Computed values

Crystal & Space group & Case & observed & Theory & Remark & Result \\
\hline
MgCd3Ga5 & Fmm2 & - & - & r2SCAN-L & - & N(E) within ~0.2 eV of E$_F$ 0.368 states/eV per atom \\
sodium lithium vanadium sulfide (NaLiV$_2$S$_4$) & P$\bar{3}$m1 & - & - & rVV10 & without LO-TO splitting & maximum zone-center phonon frequency (no LO-TO splitting) 428 1/cm \\
silver tantalum fluoride (AgTaF$_6$) & P4$_2$/mcm & - & volume = 14.98 Å³/atom (diffraction) & r2SCAN & - & atomic volume 14.7 A^3/atom \\
barium strontium aluminum germanide (BaSrAl$_4$Ge$_4$) & Cmmm & - & - & PBEsol & - & longest Ge bond length in the first coordination shell 2.604 angstrom \\
Ba-Co-Zn-Al compound BaCoZnAl & R3m & - & - & vdW-DF & - & N(E) within ~0.2 eV of E$_F$ 0.809 states/eV per atom; average v$_F$ 3.183 10⁵ m/s \\
TbPt4Au & F-43m & - & - & PBEsol+SOC & - & total magnetic moment per atom 1.01 Bohr magnetons per atom \\
CsOsBr6 & R-3m & at 4 GPa & - & HSE06 & - & calculated electronic band gap 0.69 eV \\
orthorhombic CoMnSi & Pnma & - & - & optB88-vdW & - & total magnetic moment per atom 1.07 Bohr magnetons per atom \\
ZnCd$_5$S$_3$Se$_3$ & P3m1 & - & - & r2SCAN & - & directionally averaged hole effective mass (harmonic mean) 0.332 mₑ \\
strontium nickel germanide (SrNiGe$_2$) & Cmcm & (010) biaxial strain, ε = -1.2% & - & PET-OMat-S (machine-learned potential) & - & atomic volume 19.9 A^3/atom \\
Cr-Au compound Cr$_3$Au$_7$ & C2/m & - & - & r2SCAN & not the ground state & total magnetic moment per atom 1.30 Bohr magnetons per atom \\
Na$_4$Cd$_4$P$_2$BiSb & Pm & [100]–[010] shear strain: +1.12% & - & PBEsol & - & ⟨d$_{NN}$⟩ 2.784 angstrom; shortest bond length from Bi to its first coordination sphere 2.948 angstrom; longest Bi bond length in the first coordination shell 3.037 angstrom \\
Mo-Ni compound Mo$_8$Ni & I4/mmm & - & - & LDA & - & N(E) within ~0.2 eV of E$_F$ 1.115 states/eV per atom \\
rubidium cobalt hydride (Rb$_3$CoH$_6$) & Fm$\bar{3}$m & - & - & PBEsol & without LO-TO splitting & maximum zone-center phonon frequency (no LO-TO splitting) 1849 1/cm \\
CdAl2C & P63/mmc & on the lattice of GaAl2C & - & MACE-MPA-0 (machine-learned potential) & - & elastic stiffness constant C$_{44}$ 26.43 GPa; Voigt-Reuss-Hill Poisson ratio ν$_{VRH}$ 0.353; polycrystalline longitudinal sound velocity 5.954 km s⁻¹; polycrystalline transverse sound velocity 2.841 km s⁻¹; θ$_D$ from elastic constants 397.8 K \\
Cu$_2$GeP$_2$ & I$\bar{4}$2d & - & - & PBEsol+D3+SOC & - & calculated electronic band gap 0.00 eV \\